Benchmark for C16F8I2 (P21/c)

Volume. Calculations give 14.98 Å³/atom with r²SCAN+D3(BJ), 15.1 Å³/atom with r²SCAN+D3(BJ)-ATM, 14.78 Å³/atom with rVV10 and 15.1 Å³/atom with PET-MAD-S 1.6+D3(BJ) (machine-learned potential). In the lab it is 15.33 Å³/atom (123 K, diffraction).